* intermetallic VCu<sub>3</sub> (space group Fm-3m, cubic): HSEsol volume 11.7 Å³/atom
* Ti3Se4Te2 (space group P3m1): optPBE-vdW volume 24.8 Å³/atom
* CaCdGe (calcium cadmium germanide) (space group P4/nmm, tetragonal): PBEsol volume 23.0 Å³/atom
* AlAsO4 (space group I-4): PBEsol volume 16.4 Å³/atom; vs measured: AlAsO4 (P3121): volume = 13.66 Å³/atom (diffraction)
* CsBe<sub>4</sub>P<sub>3</sub> (cesium beryllium phosphide) (space group P4/mmm, tetragonal), uniaxial [100] strain of +2%: PBEsol volume 16.8 Å³/atom
* Pd (space group Fm-3m), +0.8% uniaxial strain along [111]: r²SCAN volume 15.0 Å³/atom; vs measured: unstrained Pd (Fm-3m): volume = 14.75 Å³/atom (diffraction)
* LaMn<sub>2</sub>Ge<sub>2</sub>N (space group Cmmm, orthorhombic), +1% equibiaxial strain in (001): HSE03 volume 17.2 Å³/atom
* Zn4S3Se (space group P-4m2), at 4 GPa: r²SCAN volume 19.4 Å³/atom
* Na2ThBr2I4 (space group C2/m): PET-MAD-S 1.6 (machine-learned potential) volume 43.7 Å³/atom
* cubic LaAlO3 (space group Pm-3m): MS2 volume 10.9 Å³/atom; vs measured: volume = 11.11 Å³/atom (diffraction)
* AsCl<sub>2</sub>Br (space group P1, triclinic), at 4 GPa: PET-OMat-S+D3(BJ) (machine-learned potential) volume 24.2 Å³/atom
* Li<sub>3</sub>LaSb<sub>2</sub> (lithium lanthanum antimonide) (space group P-3m1, trigonal): PET-MAD-S 1.6+D3(BJ) (machine-learned potential) volume 22.4 Å³/atom
* Ta<sub>2</sub>ZrGe<sub>6</sub> (tantalum zirconium germanide) (space group C222, orthorhombic): r2SCAN+rVV10 volume 16.6 Å³/atom
* 4H-ZnS (space group P6<sub>3</sub>mc, hexagonal): PBEsol volume 19.2 Å³/atom; vs measured: volume = 19.81 Å³/atom (4-layer polytype, diffraction)
* Rb<sub>2</sub>Ca<sub>2</sub>SbBi (space group P4mm, tetragonal), uniaxial [100] strain of -1.5%: r²SCAN volume 41.7 Å³/atom
* Zn<sub>6</sub>SeTe<sub>5</sub> (space group R3, rhombohedral): r²SCAN volume 27.6 Å³/atom